Calculated properties

α-BFO, +2% biaxial strain in the (10-10) plane by hybrid DFT (HSE06) (remark: without LO-TO splitting) → highest phonon wavenumber at q = 0 (without LO–TO splitting) 672 cm-1 [observed: unstrained BiFeO3 (rhombohedral R3c): highest zone-centre phonon = 525 cm⁻¹ (bulk sample, E mode, Raman spectroscopy)]
GaRh₂Ba₂ (R-3m) by SevenNet-0 (machine-learned potential) (remark: without LO-TO splitting) → highest phonon wavenumber at q = 0 (without LO–TO splitting) 221 cm-1
Sn₄SSeTe₂ (Pm) by r2SCAN+rVV10 (remark: without LO-TO splitting) → highest phonon wavenumber at q = 0 (without LO–TO splitting) 263 cm-1
Pb5SSe4 (R3m) by DFT (r2SCAN) (remark: without LO-TO splitting) → highest phonon wavenumber at q = 0 (without LO–TO splitting) 246 cm-1
SnY₂CaO₆ (R3) by hybrid DFT (HSE06) (remark: without LO-TO splitting) → highest phonon wavenumber at q = 0 (without LO–TO splitting) 610 cm-1
Ni₂TaTi₃ (Fmm2) by SevenNet-0 (machine-learned potential) (remark: without LO-TO splitting) → highest phonon wavenumber at q = 0 (without LO–TO splitting) 290 cm-1
GeBi₂Te₄ (R-3m), +1.5% uniaxial strain along [1-100] by DFT-LDA (remark: without LO-TO splitting) → highest phonon wavenumber at q = 0 (without LO–TO splitting) 151 cm-1 [observed: unstrained GeBi2Te4 (R-3m): highest zone-centre phonon = 159.8 cm⁻¹ (single crystal, 4 K, Raman scattering)]
Ac₂CaO₄ (I4/mmm) by N12 (remark: without LO-TO splitting) → highest phonon wavenumber at q = 0 (without LO–TO splitting) 638 cm-1
MnLiCsTe₂ (I-4m2), +1.6% biaxial strain in the (001) plane by DFT (r2SCAN) (remark: not the ground state; without LO-TO splitting) → highest phonon wavenumber at q = 0 (without LO–TO splitting) 302 cm-1
CuSrSb (P-6m2) by MACE-MPA-0 (machine-learned potential) (remark: without LO-TO splitting) → highest phonon wavenumber at q = 0 (without LO–TO splitting) 165 cm-1
Mg6SeTe5 (R3), +1% biaxial strain in the (10-10) plane by DFT (r2SCAN) (remark: without LO-TO splitting) → highest phonon wavenumber at q = 0 (without LO–TO splitting) 275 cm-1
Pt₅Ta (Cmmm) by DFT (r2SCAN) (remark: without LO-TO splitting) → highest phonon wavenumber at q = 0 (without LO–TO splitting) 178 cm-1
GaSeH (P1) by rVV10 (remark: doubtful: the differences between the cells may be largely numerical noise or rounding; without LO-TO splitting) → highest phonon wavenumber at q = 0 (without LO–TO splitting) 4272 cm-1
ordered Ba₀.₂₅Ca₀.₇₅Ge₂ (R32), -3% uniaxial strain along [0001] by DFT (r2SCAN) (remark: without LO-TO splitting) → highest phonon wavenumber at q = 0 (without LO–TO splitting) 251 cm-1
InAl2P2Sb (I-4m2), at 8 GPa by DFT (r2SCAN) (remark: without LO-TO splitting) → highest phonon wavenumber at q = 0 (without LO–TO splitting) 456 cm-1
PdCo8 (I4/mmm), +1% biaxial strain in the (001) plane by SevenNet-0 (machine-learned potential) (remark: without LO-TO splitting) → highest phonon wavenumber at q = 0 (without LO–TO splitting) 260 cm-1
GaIn₂N₂As (P3m1) by hybrid DFT (HSE06) (remark: without LO-TO splitting) → highest phonon wavenumber at q = 0 (without LO–TO splitting) 611 cm-1
WC-type molybdenum mononitride (P-6m2) by PET-OMat-S (machine-learned potential) (remark: without LO-TO splitting) → highest phonon wavenumber at q = 0 (without LO–TO splitting) 426 cm-1
orthorhombic barium hydride by PET-OMAD-S (machine-learned potential) (remark: without LO-TO splitting) → highest phonon wavenumber at q = 0 (without LO–TO splitting) 948 cm-1
Zn₃AsI₃ (Pm) by DFT (r2SCAN) (remark: without LO-TO splitting) → highest phonon wavenumber at q = 0 (without LO–TO splitting) 282 cm-1
NiPtIrTi (Pmmm) by hybrid DFT (HSE06) (remark: without LO-TO splitting) → highest phonon wavenumber at q = 0 (without LO–TO splitting) 242 cm-1
SnTiScN (P-3m1) by hybrid DFT (HSE06) (remark: without LO-TO splitting) → highest phonon wavenumber at q = 0 (without LO–TO splitting) 553 cm-1
Zn₂Ca₂SeTe₃ (Cm) by DFT (PBEsol) (remark: without LO-TO splitting) → highest phonon wavenumber at q = 0 (without LO–TO splitting) 226 cm-1
AlGa₂InO₆ (R-3) by hybrid DFT (HSE06) (remark: without LO-TO splitting) → highest phonon wavenumber at q = 0 (without LO–TO splitting) 705 cm-1